DFT results

rock-salt CrN [Fm3̄m] | PBE (remark: not the ground state) | density of states within about 0.4 eV of the Fermi level 0.964 states/eV per atom | spin polarisation near the Fermi level 53.44 % | largest spin moment on one atom 2.083 μB [observed: ordered moment 2.4 μB (for Cr, in the orthorhombic phase below the Néel point, by neutron diffraction)]
1T-TiS₂ | rev-vdW-DF2 | density of states within about 0.4 eV of the Fermi level 0.216 states/eV per atom